Simulation summary

trigonal Al1 Ga5 N6 in P31m, (0001)-plane biaxial strain: +1.5%
functional: DFT (PBEsol)
strain perpendicular to the (0001) plane: -0.727 %

orthorhombic Ga2 O4 Sn1 in Ama2, shear strain of +4.5% between the [001] and [100] directions
functional: DFT (LDA)
computed lowest direct band-gap energy E_dir: 2.984 eV

cubic silica in Fd-3m, +1.2% strain applied along the [001] axis
functional: DFT (PBE)
ρ: 1.915 g/cc
average distance from each atom to its closest neighbor: 1.617 angstrom
shortest center-to-vertex distance in the O coordination polyhedron: 1.617 angstrom
maximum distance from O to its first-shell neighbors: 1.617 angstrom
mean transverse strain ε_trans: -0.490 %
measured: unstrained SiO2 (β-cristobalite (high cristobalite), Fd-3m): density 2.21 g/cm³ (high-temperature phase, temperature not clearly stated)

cubic In1 Li2 Tm1 in Fm-3m
functional: r2SCAN+rVV10
net magnetic moment μ: 0.41 Bohr magnetons per atom

orthorhombic Nb1 Ni2 Ta1 V2 in Amm2
functional: DFT (PBE)
cell parameter a: 8.072 angstrom
b-axis length: 4.907 angstrom
unit-cell parameter c: 8.511 angstrom

trigonal K3 O1 S2 in P3
functional: PBE0@PBE
computed bandgap energy: 3.46 eV

hexagonal silicon carbide in P63/mmc, at p = 2 GPa
functional: r2SCAN+rVV10
volume per atom: 13.9 Å³ per atom
measured: SiC (R3m) at ambient pressure: volume 10.35 Å³/atom (diffraction)

hexagonal Al1 C2 Ga1 W4 in P-6m2, using the Cr4GaAlC2 cell parameters
functional: DFT (PBEsol)
near-Fermi-level density of states (DOS, window half-width ≈ 0.2 eV): 0.447 states/eV per atom